BLYP run on Sc₅Sn₃ [P6₃/mcm] finished: lattice constant a = 8.530 Å, lattice parameter c = 6.212 Å; vs observed: a = 8.35, c = 6.055 Å (diffraction)
RPBE run on otavite (CdCO₃) [R3̄c] finished: mean atomic volume = 12.6 A^3/atom; vs observed: volume = 11.39 Å³/atom (diffraction)
vdW-DF-cx run on half-Heusler HfCoSb finished: mean atomic volume = 18.0 A^3/atom
PBE run on Cs₂Hg₃S₄ [Ibam] finished: formation energy per atom = -0.59 eV/atom